## ordered Sn₀.₅GeSi₁.₅N₄ (Pm, #6)
DFT-PBE results
εs: 10.4

## Ti4NbN5 (I4/m), -3% biaxial strain in the (001) plane
DFT-r2SCAN results
E(ε) − E(0): 44.31 meV atom⁻¹
mean biaxial stress (tension positive): -25.89 GPa

## SiGe (P-6m2), +1.6% biaxial strain in the (0001) plane, other dimensions held
Tersoff (force field) results
E(ε) − E(0): 7.166 meV atom⁻¹
mean biaxial stress (tension positive): 3.257 GPa

## ordered Ga₀.₅Al₀.₅BN₂ (Pmm2, #25)
PBE+D3(BJ) results
computed bandgap: 2.34 eV

## Ta₂NbWRu₄ (P4mm, #99)
PET-MAD-S 1.6 (machine-learned potential) results
ΔEf: -0.19 eV per atom

## ordered Hf₀.₅Zr₀.₅NbN₂ (Pmm2, #25), (001) plane strained biaxially by -1%
PET-OMat-S (machine-learned potential) results
cell volume per atom: 11.3 Å3/atom

## β-Si3N4 (P63/m)
DFT-r2SCAN results
remark: doubtful: it includes the strain energy of another functional's geometry
relative energy E_rel (reference: I4̄3d structure): -98.11 meV atom⁻¹

## BiSbO₄ (P2₁/c, #14)
DFT-PBEsol results
shortest O–X distance (X in the first shell): 1.921 angstrom
maximum distance from O to its first-shell neighbors: 2.009 angstrom

## B2 NiMn (Pm-3m)
SevenNet-l3i5 (machine-learned potential) results
cell volume per atom: 12.4 Å3/atom
experiment: volume = 13.23 Å³/atom (diffraction)

## ScTaO4 (C2/m)
DFT-PBEsol results
cell volume per atom: 13.6 Å3/atom

## CaC2-type BaC₂
rSCAN results
cell volume per atom: 23.2 Å3/atom

## SnPbSi14 (P-42m)
DFT-PBEsol results
bulk modulus B: 82 GPa

## Ir₃Ni₅Ge₂Si₆ (Pm, #6)
DFT-PBE results
density of states N(E) averaged over approximately EF ± 0.4 eV: 0.304 states/eV per atom

## Sn₂OF₂ (C2/m, #12), ε_[001] = -1.5%, uniaxial
rev-vdW-DF2 results
remark: doubtful
hole conductivity effective mass (directional harmonic mean): 1.010 mₑ

## ordered Hf₀.₇₅Zr₀.₂₅O₂ (Amm2, #38), under uniaxial strain of -2.4% in the [010] direction, other dimensions fixed
DFT-PBEsol results
remark: doubtful: the result may have an error that comes from the set-up or the analysis
me*: 0.96 mₑ

## ordered LaAg₂Mg₀.₅Cd₀.₅ (P4/mmm, #123)
DFT-PBEsol results
cell volume per atom: 22.6 Å3/atom